formula; symmetry; case; theory; remark; result; lab value
LaMnFePb₂; I-4m2; -; LAK; not the ground state; "near-Fermi-level density of states (DOS, window half-width ≈ 0.2 eV) 0.532 states/eV per atom; spin polarization P close to the Fermi level -56.20 %; highest spin magnetic moment among all atomic sites 4.040 μ_B"; -
WPt₂Ni; I-4m2; lattice fixed to that of TaPt₂Ni; N12; -; "near-Fermi-level density of states (DOS, window half-width ≈ 0.2 eV) 0.693 states/eV per atom; avg. Fermi velocity vF 3.747 10⁵ m/s; highest spin magnetic moment among all atomic sites 0.000 μ_B"; -
AlHfZn; I4mm; on the lattice of MgHfZn; r2SCAN+rVV10; -; "near-Fermi-level density of states (DOS, window half-width ≈ 0.2 eV) 0.507 states/eV per atom; avg. Fermi velocity vF 5.522 10⁵ m/s; polarization-averaged intraband plasma energy 5.021 eV; intraband plasma energy for polarisation parallel to the basal plane 5.248 eV; c-axis Drude plasma frequency 4.533 eV; ⟨ρλ⟩ (orientational average) 12.21 10⁻¹⁶ Ω m²"; -
Zr5Ir; Cmmm; on the lattice of Nb5Ir; DFT-r2SCAN; -; near-Fermi-level density of states (DOS, window half-width ≈ 0.2 eV) 1.114 states/eV per atom; -
AuAgAl₂; P4/mmm; -; DFT (LDA); -; near-Fermi-level density of states (DOS, window half-width ≈ 0.2 eV) 0.281 states/eV per atom; -
Al₅N₂Sb₃; Imm2; -; DFT-r2SCAN; -; near-Fermi-level density of states (DOS, window half-width ≈ 0.2 eV) 0.154 states/eV per atom; -
MgRhSi; P-62m; lattice fixed to that of MgRhGa; DFT-r2SCAN; -; near-Fermi-level density of states (DOS, window half-width ≈ 0.2 eV) 0.388 states/eV per atom; -
TaSi; P2₁3; -; rev-vdW-DF2; -; near-Fermi-level density of states (DOS, window half-width ≈ 0.2 eV) 0.328 states/eV per atom; -
MoZn7; Fm-3m; -; DFT-r2SCAN; -; near-Fermi-level density of states (DOS, window half-width ≈ 0.2 eV) 0.275 states/eV per atom; -
VRuPtAu; Pmmm; under biaxial strain of +3% in the (100) plane; LDA (VWN); -; "near-Fermi-level density of states (DOS, window half-width ≈ 0.2 eV) 1.043 states/eV per atom; avg. Fermi velocity vF 2.527 10⁵ m/s; spin polarization P close to the Fermi level 46.20 %; highest spin magnetic moment among all atomic sites 0.722 μ_B"; -
NbMoSeTe₃; P3m1; +3% biaxial strain in (0001), no Poisson relaxation; DFT-HSE06; -; "near-Fermi-level density of states (DOS, window half-width ≈ 0.2 eV) 0.150 states/eV per atom; spin polarization P close to the Fermi level -71.71 %; highest spin magnetic moment among all atomic sites 0.715 μ_B"; -
Y₃Ni₂Cu; P4/mmm; -; DFT (LDA); -; near-Fermi-level density of states (DOS, window half-width ≈ 0.2 eV) 0.723 states/eV per atom; -
Co2Ni2GeSi; P4mm; -; AM05; -; "near-Fermi-level density of states (DOS, window half-width ≈ 0.2 eV) 1.227 states/eV per atom; spin polarization P close to the Fermi level -26.08 %; highest spin magnetic moment among all atomic sites 0.228 μ_B"; -
HfPt₂Se₅Te; P3m1; -2.4% biaxial strain in (0001), no Poisson relaxation; rVV10; -; "near-Fermi-level density of states (DOS, window half-width ≈ 0.2 eV) 0.164 states/eV per atom; strain energy 15.07 meV/atom; direction-averaged in-plane stress σip (positive for tension) -4.320 GPa"; -
Sn₃Se₄Te₂; P-3m1; -; vdW-DF2; -; near-Fermi-level density of states (DOS, window half-width ≈ 0.2 eV) 0.413 states/eV per atom; -
NbN (niobium nitride); Cm; -; DFT-r2SCAN; -; "near-Fermi-level density of states (DOS, window half-width ≈ 0.2 eV) 0.315 states/eV per atom; avg. Fermi velocity vF 2.820 10⁵ m/s; polarization-averaged intraband plasma energy 2.555 eV; ⟨ρλ⟩ (orientational average) 24.34 10⁻¹⁶ Ω m²"; NbN (Fm-3m): plasma energy = 9.15 eV (film, Drude-Lorentz fit to a published dielectric function)